Experimentally, CdSe (P63mc) has a shear modulus of 15.3 GPa, a Young's modulus of 42 GPa, a C11 of 74.9 GPa (single crystal, 300 K), a C12 of 45.2 GPa (hexagonal, point group 6mm, single crystal) and a C13 of 39.3 GPa (at room temperature, on a single crystal). Within DFT (r2SCAN), wurtzite cadmium selenide (P63mc) is found to have a shear modulus (VRH average) of 14.82 GPa, a Young's modulus (Voigt–Reuss–Hill average) of 40.60 GPa, a C11 of 72.73 GPa, a C12 of 44.69 GPa and a C13 of 37.70 GPa.

LiAgCl2 (R-3m) (-0.8% uniaxial strain along [1-100]) was studied in DFT-PBEsol, where its lowest zone-centre optic mode frequency (negative when imaginary) equals 80.54 cm⁻¹.

Within vdW-DF-cx, orthorhombic Fe2GaSb (Pmn21) is found to have a magnetic moment of 0.9 μ_B/atom.

monoclinic Nb3O8Ta (C2/m) (-2% uniaxial strain along [100]) was studied in DFT-PBE, where its volume equals 12 A^3/atom.